{"compound": "CoNiCuAl₃", "space_group": "P4mm", "method": "GGA-PBEsol", "formation enthalpy [eV per atom]": -0.5}
{"compound": "Pb2SSe", "space_group": "R-3m", "method": "PET-OMat-S (machine-learned potential)", "elastic tensor component C44 [GPa]": 38.14, "Poisson's ratio (Voigt–Reuss–Hill average)": 0.284, "longitudinal sound speed in the polycrystalline material [km s⁻¹]": 3.245, "transverse acoustic velocity v_T in polycrystalline form [km s⁻¹]": 1.783, "Debye temperature Θ_D from the average sound velocity [K]": 193.7}
{"compound": "Pd2Ni2SiGe3", "space_group": "Pm", "system": "-3% biaxial strain in the (001) plane", "method": "DFT-LDA", "density of states within about 0.2 eV of the Fermi energy [states/eV per atom]": 0.328}
{"compound": "ordered Sc₀.₅In₀.₅N", "space_group": "P3m1", "system": "(0001) in-plane biaxial strain of -3%, no out-of-plane cell relaxation", "method": "GGA-PBE", "computed minimum vertical band gap [eV]": 1.562}
{"compound": "ordered Sc₀.₇₅Ga₀.₂₅N", "space_group": "P4/mmm", "system": "+1.2% shear, axes [100] and [001]", "method": "r²SCAN", "total energy per atom referenced to zero strain [meV/atom]": 0.842, "shear component of the stress tensor [GPa]": 2.054}
{"compound": "EuH₂", "space_group": "Pnma", "system": "+0.75% (001) biaxial strain", "method": "GGA-PBEsol", "unit-cell parameter a [Å]": 5.977, "unit-cell edge length b [Å]": 3.655, "lattice constant c [Å]": 6.869, "crystal density [g/cm^3]": 6.816, "average nearest-neighbor distance [Å]": 2.346, "minimum first-shell coordination distance d_min of H [Å]": 2.287, "experimental value": "EuH2 (Pnma): a = 6.239, b = 3.796, c = 7.196 Å (diffraction, on the paper's own axes)"}
{"compound": "sulvanite-type Cu₃NbS₄", "system": "-1% strain applied along the [001] axis", "method": "GGA-PBEsol", "crystal density [g/cm^3]": 4.292, "average nearest-neighbor distance [Å]": 2.316, "minimum first-shell coordination distance d_min of S [Å]": 2.306, "d_max from S to its first coordination shell [Å]": 2.335, "average transverse strain [%]": 0.129}
{"compound": "CaMnSSe", "space_group": "R3m", "method": "GGA-PBEsol", "remark": "not the ground state", "magnetic moment [μ_B/atom]": 1.2}
{"compound": "CrFeCoSi", "space_group": "F4̄3m", "system": "at p = 20 GPa", "method": "GGA-PBEsol", "magnetic moment [μ_B/atom]": 0.6, "experimental value": "CrFeCoSi (alloy, Fm-3m) at ambient pressure: saturation moment per atom = 0.705 μB (saturation magnetization)"}
{"compound": "Li₆Hf₂Se₇", "space_group": "C2/c", "method": "r²SCAN+rVV10", "remark": "doubtful: it includes the strain energy of another functional's geometry", "formation enthalpy [eV per atom]": -1.4}
{"compound": "YTaBr₇Cl", "space_group": "P1", "method": "PBE+D3(BJ)", "unit-cell parameter a [Å]": 6.500, "unit-cell edge length b [Å]": 6.549, "lattice constant c [Å]": 7.779, "crystal density [g/cm^3]": 4.484, "average nearest-neighbor distance [Å]": 2.536, "minimum first-shell coordination distance d_min of Cl [Å]": 2.405}
{"compound": "LiTmNi", "space_group": "P6̄2m", "method": "GGA-PBE", "average volume per atom [Å3/atom]": 18}
{"compound": "TiSiP2I2", "space_group": "Pm", "system": "at 2 GPa", "method": "r²SCAN", "density of states within about 0.2 eV of the Fermi energy [states/eV per atom]": 0.263}
{"compound": "NaInS₂", "space_group": "R3̄m", "system": "+2% (0001) biaxial strain", "method": "GGA-PBEsol", "total energy per atom referenced to zero strain [meV/atom]": 6.257, "direction-averaged in-plane stress σ_ip (positive for tension) [GPa]": 2.349}
{"compound": "Ni4B3", "space_group": "Pnma", "system": "-1% biaxial strain in the (001) plane", "method": "r²SCAN", "d_max from Ni to its first coordination shell [Å]": 2.620, "lattice strain perpendicular to the (001) planes [%]": 0.973}
{"compound": "zincblende CdSe", "system": "constrained to the HgSe lattice", "method": "MACE-MPA-0 (machine-learned potential)", "longitudinal sound speed in the polycrystalline material [km s⁻¹]": 3.211, "transverse acoustic velocity v_T in polycrystalline form [km s⁻¹]": 1.609, "Debye temperature Θ_D from the average sound velocity [K]": 170.8, "experimental value": "unstrained CdSe (P63mc): longitudinal speed of sound = 3.86 km/s (300 K), transverse speed of sound = 1.54 km/s (300 K), Debye temperature = 180 K"}
{"compound": "RuMoWTiO8", "space_group": "Pm", "method": "AM05", "average volume per atom [Å3/atom]": 11}
{"compound": "ordered Ga₀.₄Al₀.₆Sb₀.₈As₀.₂", "space_group": "Imm2", "method": "r²SCAN", "effective mass of electrons [m0]": 0.10}
{"compound": "ordered Si₀.₅Ge₀.₅", "space_group": "Cm", "method": "WC", "computed minimum vertical band gap [eV]": 0.930}
{"compound": "RuPdTi₂Ge₄", "space_group": "Pm", "method": "SevenNet-0 (machine-learned potential)", "formation enthalpy [eV per atom]": -0.5}
{"compound": "Sr₃HfTi₂O₉", "space_group": "P4/mmm", "system": "-1.2% strain applied along the [001] axis", "method": "GGA-PBEsol", "total energy per atom referenced to zero strain [meV/atom]": 2.008, "uniaxial stress σ (positive in tension) [GPa]": -4.139}
{"compound": "CrRh₃", "space_group": "Pm3̄m", "method": "r²SCAN", "remark": "doubtful", "lowest zone-centre optic mode frequency (negative when imaginary) [cm^-1]": 170.3}
{"compound": "TaVC₂", "space_group": "P3m1", "method": "r²SCAN", "density of states within about 0.4 eV of the Fermi energy [states/eV per atom]": 0.464, "spin polarisation near the Fermi level [%]": 1.10, "highest spin moment of any atom [Bohr magnetons]": 0.631}
{"compound": "marcasite FeS₂", "space_group": "Pnnm", "method": "HSE", "computed band gap [eV]": 2.1}